At the r2SCAN+D3(BJ) level, PtS₂ [#166] (at 8 GPa) shows a volume of 19.2 Å³/atom. Measurements on PtS2 (P-3m1) at ambient pressure find a volume of 18.26 Å³/atom (diffraction).
According to PBEsol, In₅N₂As₃ [#160] has a volume of 22.6 Å³/atom.